| compound | space group | system | theory | cell volume per atom [Å³/atom] | experimental value |
|---|---|---|---|---|---|
| P2O3S2 | No. 5 | - | r²SCAN+rVV10 | 18.8 | P2O3S2 (I-4c2): volume 19.88 Å³/atom (diffraction) |
| rubidium tetrafluoridobromate(III) | No. 140 | - | r²SCAN+rVV10 | 18.9 | - |
| Na3Pb2Cl7 | No. 8 | - | r²SCAN+rVV10 | 24.6 | - |
| RbLiCu2I4 | No. 23 | - | r²SCAN+rVV10 | 34.9 | - |
| In3P2SI | Pmn21 | - | r²SCAN+rVV10 | 28.9 | - |
| Th3Cd2C | No. 213 | - | PBEsol | 23.3 | - |
| YCuOSe | P4/nmm | - | LDA | 15.3 | - |
| osmium monoboride | No. 187 | - | r²SCAN+rVV10 | 10.3 | - |
| Th2Rh | No. 140 | - | r2SCAN | 25.7 | - |
| CaY2CBr4 | No. 164 | - | r2SCAN | 27.3 | - |
| RbTlCl2 | No. 123 | - | r²SCAN+rVV10 | 28.2 | - |
| Ti3Ta2Mo2Zn | P4/mmm | - | r2SCAN | 16.4 | - |
| ZnInGaAl2 | No. 107 | - | r2SCAN | 19.1 | - |
| Rb2ZrBr6 | No. 225 | - | r²SCAN+rVV10 | 33.1 | - |
| Tm2Hg4Cd2Zn | C2/m | - | r2SCAN | 21.6 | - |
| LiGaO2 | I-42d | - | HSE06 | 10.8 | LiGaO2 (Pna21): volume 10.75 Å³/atom (diffraction) |
| Sc6Rh30Ge19 | No. 6 | - | r2SCAN | 15.4 | - |
| Ra2AcTaO6 | No. 148 | - | HSE06 | 17.2 | - |
| BaSr3Ti4O12 | No. 8 | - | r2SCAN | 12.2 | - |
| Ra2TiO4 | No. 33 | - | r2SCAN | 18.9 | - |
| Na3CaW4O7N5 | No. 1 | - | r2SCAN | 11.8 | - |
| LaB2C4 | Cmcm | - | r2SCAN | 12.2 | - |
| RhZnSb | No. 216 | - | r²SCAN+rVV10 | 18.5 | - |
| MoSi2O7 | C2 | - | r2SCAN | 15.6 | - |
| Y3CuO6 | No. 2 | - | r²SCANh | 12.8 | - |
| ThIrSn | P-62m | - | r2SCAN | 22.7 | - |
| diantimony trioxide | No. 40 | - | r²SCAN+rVV10 | 18.1 | Sb2O3 (Fd-3m): volume 17.34 Å³/atom (diffraction) |
| Zr3Si | No. 62 | - | r2SCAN | 20.9 | - |
| Bi(BF4)F2 | No. 8 | - | r²SCAN+rVV10 | 13.9 | - |
| AsTe3 | No. 166 | - | optB86b-vdW | 29.8 | - |
| HoCu3Cl6 | Pmn21 | no spin | r2SCAN | 23.3 | - |
| SrVO3F | No. 62 | - | r2SCAN | 12.8 | - |